DFT results

formula  space group  case  theory  remark  result  expt.
monoclinic In3Na3O8Pd (11-1) surface  C2/m, No. 12  -  DFT (r2SCAN)  may be polar  surface energy 0.90 J/m²  -
orthorhombic Cd2HgS2Se (110) surface  Cmc2_1, No. 36  -  r2SCAN+rVV10  -  surface energy 0.40 J/m²  -
orthorhombic Al4C4Si (011) surface  Pnma, No. 62  -  r2SCAN+rVV10  -  ionisation energy 4.29 eV  -
zinc-blende CdS  F-43m  -  diffusion Monte Carlo on cohesion (with LDA's fixed nodes)  -  E_coh (DMC) 2.79 eV per atom  CdS (P63mc): cohesive energy 132 kcal/mol
monoclinic CaO6Sr5  C2/m, No. 12  -  DFT (r2SCAN)  -  formation energy per atom -3.00 eV per atom  -
rock-salt scandium nitride  -  -  DFT (r2SCAN)  -  calculated density 4.30 g/cm³; cohesive energy E_c 6.59 eV per atom  density 4.298 g/cm³ (X-ray), cohesive energy 6.7 eV per atom (rock-salt)
CaIn2F4  I4/mmm  -  rev-vdW-DF2  -  calculated density 4.69 g/cm³; decomposition energy ΔE_d (compound minus competing phases) 0 meV atom⁻¹  -
triclinic NaC2H3N4·2H2O  P-1, No. 2  -  hybrid DFT (HSE06)  -  theoretical smallest direct band-gap energy E_g,dir 5.63 eV  -
paracostibite (cobalt antimony sulfide)  -  -  DFT (r2SCAN)  -  theoretical bandgap energy 0.64 eV  optical gap 0.62 eV (roughly, below 200 K, by extrapolating the optical absorption edge, on a single crystal)
monoclinic CdKNaO2  C2/c, No. 15  -  hybrid DFT (HSE06)  -  theoretical smallest direct band-gap energy E_g,dir 2.53 eV  -
rhombohedral BaK4Sb2  R-3m, No. 166  -  hybrid DFT (HSE06)  -  theoretical smallest direct band-gap energy E_g,dir 1.38 eV  -
monoclinic Na3InF6 (sodium hexafluoroindate)  P2_1/c, No. 14  -  DFT (r2SCAN)  -  shear elastic modulus 23 GPa; modulus of elasticity in tension 60 GPa  -
Zr2CoGe2  C2/m  -  DFT (r2SCAN)  -  shear elastic modulus 89 GPa; modulus of elasticity in tension 222 GPa  -
NbVO4  Pbcn  -  hybrid DFT (HSE06)  -  formation energy per atom -2.76 eV per atom  -
V2WMo  Fm-3m  -  DFT (r2SCAN)  -  net magnetic moment μ 0.00 μB per atom  -
tetragonal Al5Nd3Ni2 (310) surface  P4/mbm, No. 127  ISPIN = 1  r2SCAN+rVV10  -  surface energy 1.52 J/m²  -
tetragonal LiO2Y  P4/nmm, No. 129  -  AFQMC on cohesion (against r2SCAN)  -  change in cohesive energy on going from DFT to auxiliary-field QMC 0.04 eV per atom  -
orthorhombic B3Mn8Si2  Pmmn, No. 59  -  DFT (r2SCAN)  the magnetic order is undecided  net magnetic moment μ 0.00 μB per atom  -
monoclinic Ga2MgN4Sn  Pc, No. 7  -  DFT (r2SCAN)  -  calculated density 5.60 g/cm³; decomposition energy ΔE_d (compound minus competing phases) 14 meV atom⁻¹; cohesive energy E_c 4.29 eV per atom  -
Ga2Hf5N3  R-3m  (01-18) surface  DFT (r2SCAN)  -  electron work function 3.34 eV  -
tetragonal Co2Si2Y  I4/mmm, No. 139  -  DFT (r2SCAN)  -  formation energy per atom -0.76 eV per atom  -
cubic BaZn  Pm-3m, No. 221  -  DFT (r2SCAN)  -  theoretical bandgap energy 0.00 eV  -
double perovskite MoO6Sr2Zn  I4/m, No. 87  -  DFT (r2SCAN)  -  net magnetic moment μ 0.00 μB per atom  -
tetragonal Mn4P4PrRb  P4/mmm, No. 123  -  DFT (r2SCAN)  -  shear elastic modulus 29 GPa; modulus of elasticity in tension 72 GPa  -